Q: What does HSE06+D3 give for C₂H₆O₂S in Cmcm, orthorhombic (remark: doubtful: two programs disagree under rVV10)?
A: The atomic volume is 9.2 Å3/atom.
Measurements on it find a volume of 9.22 Å³/atom (4 K, diffraction).

Q: What does r2SCAN+D3(BJ) give for C28H24N2O4S4 in P-1 (remark: doubtful: the cell isn't fully relaxed)?
A: The atomic volume is 10.1 Å3/atom.
As measured, it has a volume of 10.78 Å³/atom (296 K, diffraction).

Task: estimate the OFR2 result for Al₅CuAgIr in P3m1, trigonal.
Answer: atomic volume 15.4 Å3/atom

Q: What does PBEsol give for Re₃TaTi in Fmm2, orthorhombic (at 20 GPa)?
A: The atomic volume is 14.3 Å3/atom.

Task: estimate the PBEsol result for BiCuAu₂ in P4/mmm, tetragonal.
Answer: atomic volume 18.6 Å3/atom

Q: What does r2SCAN+SOC give for ordered Mg₀.₅Zn₀.₅Pd in Pm-3m, cubic?
A: The atomic volume is 14.7 Å3/atom.

Task: estimate the HSE06 result for K2TiBr4I2 in C2/m.
Answer: atomic volume 36.3 Å3/atom

Task: estimate the PBEsol result for Au₂KP in I-42d, tetragonal (+1.5% biaxial strain in the (001) plane).
Answer: atomic volume 30.5 Å3/atom

Task: estimate the PET-MAD-S 1.6+D3(BJ) (machine-learned potential) result for C10H7N3 in P-1 (+1.2% biaxial strain in the (010) plane).
Answer: atomic volume 10.4 Å3/atom
Measurements on unstrained C10H7N3 (P-1) find a volume of 10.56 Å³/atom (293 K, diffraction).

Q: What does LDA give for CrTi₂N₃ in I4/mmm, tetragonal (-1.5% biaxial strain in the (001) plane)?
A: The atomic volume is 8.6 Å3/atom.

Q: What does PBEsol+D3(BJ) give for cubic perovskite CaRbH₃ (+2.4% biaxial strain in the (001) plane)?
A: The atomic volume is 17.8 Å3/atom.
In experiments on unstrained CaRbH3 (Pm-3m), the volume is 18.80 Å³/atom (diffraction).

Q: What does MACE-MPA-0 (machine-learned potential) give for SnAg₂BeTe₄ in C2, monoclinic?
A: The atomic volume is 31.0 Å3/atom.

Q: What does SOGGA give for Al₂CrTa₃C₂ in P3m1, trigonal (+3% biaxial strain in the (0001) plane)?
A: The atomic volume is 13.8 Å3/atom.

Task: estimate the PBEsol result for Li₂CsI₃ in P-4m2, tetragonal.
Answer: atomic volume 36.3 Å3/atom

Q: What does r2SCAN give for BiScBa₂O₆ in Fm-3m, cubic?
A: The atomic volume is 14.8 Å3/atom.

Task: estimate the HSE06 result for NiLa₂Se₄ in Fmmm, orthorhombic.
Answer: atomic volume 24.8 Å3/atom